First-principles data

compound  symmetry  system  method  remark  result  experiment
V₁₀ZnSn₇  P-31m  -  PBE  -  cell volume per atom 16.9 Å^3/atom  -
Al₃As₂Sb  Cm  -  r²SCAN  doubtful  hole effective mass (harmonic mean over directions) 0.395 mₑ  -
monoclinic InSe  -  -  PBE+D3(BJ)  -  incompressibility 33 GPa  bulk modulus 44 GPa (equation-of-state fit)
Fe₃Co₂Pd  P4/mmm  in the Fe₃Co₂Ni lattice  PBEsol  -  magnetic moment per atom 2.00 Bohr magnetons per atom  -
cubic GaP  -  -  r²SCAN  -  cell volume per atom 20.6 Å^3/atom  volume 20.24 Å³/atom (diffraction)
NbZrC₂  R-3m  in the HfZrC₂ lattice  PBEsol  -  calculated energy gap 0.00 eV  -
CaPb₃  Pm-3m  in the LaPb₃ lattice  LDA  -  incompressibility 42 GPa  -
Pb3HgTe4  R3m  -  r²SCAN+rVV10  doubtful: it includes the strain energy of another functional's geometry  E_form -0.20 eV/atom  -
AgCu₂Al  P-6m2  -  PET-OMat-S (machine-learned potential)  -  incompressibility 109 GPa  -
rutile TaO₂  -  -  rSCAN  -  cell volume per atom 11.7 Å^3/atom  TaO2 (I41/a): volume 11.31 Å³/atom (diffraction)
Cd3SeTe2  C2/m  -  r²SCAN  -  lattice parameter a 21.92 angstrom; lattice constant b 4.183 angstrom; c 7.339 angstrom; density 7.023 g cm⁻³; mean NN distance 2.917 angstrom; lattice angle β of the conventional cell 109.3 °  -
C15 CaIr2  Fd-3m  -  WC  -  cell volume per atom 17.6 Å^3/atom  -